First-principles data

Calculations on trigonal Rb$_2$TiCl$_6$ (P-3m1) with PET-OMat-S (machine-learned potential) yield a volume of 29.8 Å³ per atom. Measurements on Rb2TiCl6 (Fm-3m) find a volume of 27.13 Å³/atom (diffraction).
With Stillinger-Weber (force field), we obtain for trigonal Cd$_3$Hg$_2$Zn$_3$S$_8$ (P3m1) a volume of 22.9 Å³ per atom.
With PET-OMat-S (machine-learned potential), we obtain for Mn2Fe3 (Fmmm) (at 6 GPa) a volume of 10.9 Å³ per atom.
With r²SCAN, we obtain for orthorhombic V$_2$TaNbC$_4$ (Pmm2) a volume of 10.1 Å³ per atom.
Calculations on tetragonal Ba$_5$Bi$_2$OTe (P4/mmm) with r²SCAN yield a volume of 39.6 Å³ per atom.
Calculations on tetragonal MgZnO$_2$ (I-42d) with TPSSh yield a volume of 12.0 Å³ per atom.
Calculations on C16 Zr$_2$Ni (I4/mcm) with r²SCAN yield a volume of 18.3 Å³ per atom. Measurements on it find a volume of 18.32 Å³/atom (diffraction).
Calculations on Ta (Im-3m) with EAM (force field) yield a volume of 18.0 Å³ per atom. As measured, Ta (Im-3m) has a volume of 18.01 Å³/atom (diffraction).
Calculations on ScInAl2N4 (C2/m) with PET-OMat-S+D3(BJ) (machine-learned potential) yield a volume of 10.0 Å³ per atom.
With r²SCAN, we obtain for cubic VPd$_3$ (Pm-3m) (+2.4% biaxial strain in the (111) plane) (remark: not the ground state) a volume of 15.1 Å³ per atom. Measurements on unstrained VPd3 (I4/mmm) find a volume of 14.34 Å³/atom (diffraction).
With HSE06, we obtain for Ba2LaRuO6 (#2) (remark: not the ground state) a volume of 15.5 Å³ per atom. Experimentally, Ba2LaRuO6 (P-1) has a volume of 15.59 Å³/atom (diffraction).
With HSE06, we obtain for Co2C (Pnnm) (+1.2% uniaxial strain along [100]) a volume of 8.7 Å³ per atom. As measured, unstrained Co2C (Pnnm) has a volume of 9.38 Å³/atom (diffraction).
Calculations on rhombohedral Sr$_2$AuAs (R-3m) with rMS-RPBEl yield a volume of 34.3 Å³ per atom.
Calculations on HfRhBi (F-43m) with PET-OMAD-S (machine-learned potential) yield a volume of 21.2 Å³ per atom.
With optB88-vdW, we obtain for tetragonal ZrInSi$_2$ (P4/mmm) a volume of 18.8 Å³ per atom.
Calculations on cubic TiCuCoAl (F-43m) with HSE06 (remark: doubtful: a missing or small moment may come from starting with too little spin, or none) yield a volume of 12.7 Å³ per atom.
With PBEsol, we obtain for monoclinic CdHg$_2$In$_3$Sb$_3$O$_3$ (Cm) a volume of 30.0 Å³ per atom.
Calculations on monoclinic In$_3$Ga$_2$P$_2$Sb$_3$ (C2) (-1.6% biaxial strain in the (010) plane) with PBEsol yield a volume of 27.7 Å³ per atom.
With PET-OMat-S (machine-learned potential), we obtain for rhombohedral CdAlSbSe (R3m) (-2.4% biaxial strain in the (0001) plane) a volume of 28.9 Å³ per atom.
With vdW-DF3-opt1, we obtain for YPd2Al (P63/mmc) (at 9 GPa) a volume of 17.2 Å³ per atom.
With HSE06+D3(BJ), we obtain for monoclinic YLu$_2$F$_3$Br$_6$ (C2/m) (-0.5% uniaxial strain along [001]) a volume of 27.0 Å³ per atom.
Calculations on tetragonal Cd$_2$SeTe (P4/nmm) with WC yield a volume of 24.7 Å³ per atom.
Calculations on ZnC4H4O4 (C2) with PBEsol yield a volume of 10.7 Å³ per atom. As measured, ZnC4H4O4 (C2) has a volume of 10.35 Å³/atom (293 K, diffraction).
With rev-vdW-DF2, we obtain for trigonal HfSeS (P3m1) (1 + 1 superlattice) a volume of 23.4 Å³ per atom.
Calculations on rhombohedral CsIF$_6$ (R-3) with r2SCAN+D3(BJ)-ATM yield a volume of 18.5 Å³ per atom.
Calculations on BaSrAu2 (P4/mmm) with HSE06 yield a volume of 30.3 Å³ per atom.
With HISS, we obtain for tetragonal Rh$_3$Sn (I4/mmm) a volume of 14.8 Å³ per atom.
With PBEsol, we obtain for tetragonal Sc$_2$HfMn (P4/mmm) a volume of 18.9 Å³ per atom.
Calculations on monoclinic La$_4$Sc$_2$O$_9$ (Cm) with r²SCAN yield a volume of 16.1 Å³ per atom.
Calculations on rhombohedral Pb$_2$SnBr$_6$ (R-3m) with vdW-DF3-opt1 yield a volume of 33.9 Å³ per atom.
With HSE06, we obtain for tetragonal Mo$_2$N a volume of 11.7 Å³ per atom. When Mo2N (I41/amd) is measured, the volume is 11.76 Å³/atom (diffraction).
Calculations on tetragonal CdLaCuGa$_2$ (I-4m2) with MACE-MPA-0 (machine-learned potential) yield a volume of 21.1 Å³ per atom.